{"formula": "PbCaSr2Se4", "sg": "P4/mmm", "xc": "r2SCAN+rVV10", "shear elastic modulus [GPa]": 30, "Young's modulus E [GPa]": 76}
{"formula": "AlZn5Cu4", "sg": "P4/m", "xc": "r2SCAN", "theoretical Eg [eV]": 0.0}
{"formula": "TiSc3B8", "sg": "P6/mmm", "xc": "r2SCAN", "magnetic moment per atom [μ_B/atom]": 0.0}
{"formula": "GaAsO4", "sg": "P21/c", "case": "temperature: 300", "xc": "Boltzmann equation in r2SCAN", "average lattice thermal conductivity at 300 K from the Boltzmann transport equation with r2SCAN [W m⁻¹ K⁻¹]": 22.93, "lattice contribution to the thermal conductivity along the least conducting axis at 300 K, calculated by solving the BTE with the r²SCAN functional [W m⁻¹ K⁻¹]": 19.47, "ratio of κL in the most conductive direction to that in the least conductive at 300 K (Boltzmann transport, r²SCAN)": 1.52, "average relative linewidth ⟨Γ/ω⟩ at 300 K from the r2SCAN phonon Boltzmann equation [%]": 1.10, "relative coherence contribution to the lattice thermal conductivity at 300 K (BTE, r2SCAN) [%]": 1.88}
{"formula": "(201) BeCrNdB3 surface", "sg": "Cmmm", "xc": "r2SCAN", "specific surface energy [J m⁻²]": 1.9}
{"formula": "InAs", "sg": "Pbam", "xc": "r2SCAN+rVV10", "mean atomic volume [Å³/atom]": 28, "measured": "InAs (F-43m): volume = 27.79 Å³/atom (diffraction)"}
{"formula": "Y3LaPbGe3O13", "sg": "P63", "xc": "r2SCAN", "remark": "with spin-orbit coupling", "decomposition energy ΔEd (compound minus competing phases) [meV per atom]": 33}
{"formula": "BeSiPON3", "sg": "P21/m", "case": "temperature: 300, grain: 20", "xc": "Boltzmann equation in r2SCAN", "average lattice thermal conductivity at 300 K from the Boltzmann transport equation with r2SCAN [W m⁻¹ K⁻¹]": 125.82, "lattice contribution to the thermal conductivity along the least conducting axis at 300 K, calculated by solving the BTE with the r²SCAN functional [W m⁻¹ K⁻¹]": 70.07, "ratio of κL in the most conductive direction to that in the least conductive at 300 K (Boltzmann transport, r²SCAN)": 3.16, "average relative linewidth ⟨Γ/ω⟩ at 300 K from the r2SCAN phonon Boltzmann equation [%]": 0.25, "relative coherence contribution to the lattice thermal conductivity at 300 K (BTE, r2SCAN) [%]": 0.17, "isotropically averaged lattice contribution to the thermal conductivity for a crystallite size of 20 nm at 300 K (DFT, r2SCAN) [W m⁻¹ K⁻¹]": 22.1}
{"formula": "Bi3PbTl4", "sg": "I4/mcm", "xc": "r2SCAN", "heat of formation [eV per atom]": 0.0}
{"formula": "InLaSe2", "sg": "Fd-3m", "xc": "HSE06", "theoretical Eg [eV]": 1.3}
{"formula": "CdGa2SnAs4", "sg": "I-42m", "xc": "r2SCAN+rVV10", "mean atomic volume [Å³/atom]": 25}
{"formula": "InSeCl", "sg": "Pnnm", "xc": "HSE06+D3", "mean atomic volume [Å³/atom]": 27}